InAgTi2O6 (I-42m, No. 121)
functional: GGA-PBE
calculated direct band gap: 1.380 eV

Hf3NbN4 (R-3m, No. 166), biaxial ε_∥ = -2%, (0001) plane
functional: PET-OMAD-S (machine-learned potential)
cell volume per atom: 10.9 A^3/atom

scheelite-type NaO4I (I4_1/a, No. 88), biaxial ε_∥ = +1.5%, (001) plane
functional: DFT-LDA
calculated direct band gap: 1.815 eV

HgGeO3 (R32, No. 155), (0001) in-plane biaxial strain of -3%, no out-of-plane cell relaxation
functional: GGA-PBEsol
remark: doubtful
electronic density of states near the Fermi level (within about 0.2 eV): 0.024 states/eV per atom

Ni4Ti2V2Ge7 (I4/mmm, No. 139)
functional: GGA-PBE
maximum local spin moment: 0.610 μ_B

BaHfN2 (R3m, No. 160), biaxial ε_∥ = +2.4%, (0001) plane
functional: GGA-PBEsol
cell volume per atom: 20.0 A^3/atom

Nb2O5 (I4/mmm, No. 139)
functional: GGA-PBEsol
cell volume per atom: 18.8 A^3/atom
experimental value: Nb2O5 (C2/c): volume 11.91 Å³/atom (diffraction)

ordered FeGa0.6Al0.4 (C2/m, No. 12)
functional: MACE-MPA-0 (machine-learned potential)
remark: without LO-TO splitting
highest phonon wavenumber at q = 0 (without LO–TO splitting): 296 cm⁻¹

In4TeSe2S (P3m1, No. 156)
functional: PBE+D3(BJ)
remark: doubtful: the gap is so narrow that the bands may be inverted
reciprocal of the direction-averaged inverse hole effective mass: 0.183 m₀

vacancy-ordered double perovskite Cs2SnCl6, biaxial ε_∥ = +1.2%, (001) plane
functional: r²SCAN
calculated direct band gap: 3.188 eV
experimental value: unstrained Cs2SnCl6 (vacancy-ordered double perovskite, Fm-3m): band gap 3.9 eV

TaWN2 (Pmm2, No. 25), ordered Pmm2 structure with 50% unlike-atom pairs
functional: GGA-PBEsol
electronic density of states near the Fermi level (within about 0.4 eV): 0.387 states/eV per atom
relative energy taking the Pmm2 atomic ordering with 33% unlike-species pairs as zero: -7.679 meV atom⁻¹

Cu (Fm-3m)
functional: GFN1-xTB (tight binding)
Voigt–Reuss–Hill shear modulus: 17.68 GPa
Hill-averaged Young's modulus: 49.04 GPa
elastic stiffness coefficient c11: 86.32 GPa
elastic stiffness coefficient c12: 65.28 GPa
elastic stiffness coefficient c44: 25.03 GPa
Hill-averaged Poisson ratio: 0.387
experimental value: shear modulus 48 GPa (polycrystal, 293 K), Young's modulus 120 GPa (293 K, soft), C11 170 GPa (fcc, single crystal, 298 K), C12 124.9 GPa (single crystal, extrapolated to 0 K), C44 75.1 GPa (A1, single crystal, 298 K, adiabatic), Poisson's ratio 0.343 (annealed)

W3MoSe4Te3S (Pm, No. 6), strained +1.12% in shear between [100] and [010]
functional: PBE+D3(BJ)
remark: doubtful
CBM effective mass: 0.46 m₀

Cd2Ge2SSeTe2 (Pmm2, No. 25)
functional: GGA-PBE
E_form: -0.27 eV atom⁻¹

BAs, nanosheet
functional: HSE06@PBE
ionization energy: 5.14 eV

ordered Ta0.75Nb0.25C (Cmmm, No. 65), biaxial ε_∥ = +2%, (001) plane
functional: MACE-MPA-0 (machine-learned potential)
cell volume per atom: 11.5 A^3/atom